DFT results

CsCl-type AgCd by r²SCAN → volume 19 Å³/atom [measured: volume = 18.46 Å³/atom (diffraction)]